DFT results

We ran r2SCAN+rVV10 on vacancy-ordered double perovskite Rb$_2$ZrCl$_6$ (space group Fm$\bar{3}$m) and found that its volume is 28 Å3/atom. As measured, Rb2ZrCl6 (Fm-3m) has a volume of 29.29 Å³/atom (diffraction).